Computed values

GGA-PBEsol run on FeSeS (P21212, no. 18), 2 + 2 superlattice finished: average distance between S and its 4 nearest neighbours = 2.279 Å
optB88-vdW run on Sc2InN3 (P-3m1, no. 164) finished: conduction-band effective mass = 0.52 m0
GGA-PBEsol run on ZnGeN2 (R-3m, no. 166), +0.5% biaxial strain in the (0001) plane finished: GH = 97.82 GPa, Hill Young's modulus EH = 253.8 GPa, elastic constant C11 = 428.0 GPa, elastic constant C12 = 121.6 GPa, elastic constant C13 = 91.85 GPa
vdW-DF-cx run on 3C-SiC (F-43m, no. 216), +1.5% uniaxial strain along [111] finished: volume per atom = 10.7 Å³ per atom; vs experiment: unstrained SiC (F-43m): volume = 10.35 Å³/atom (diffraction)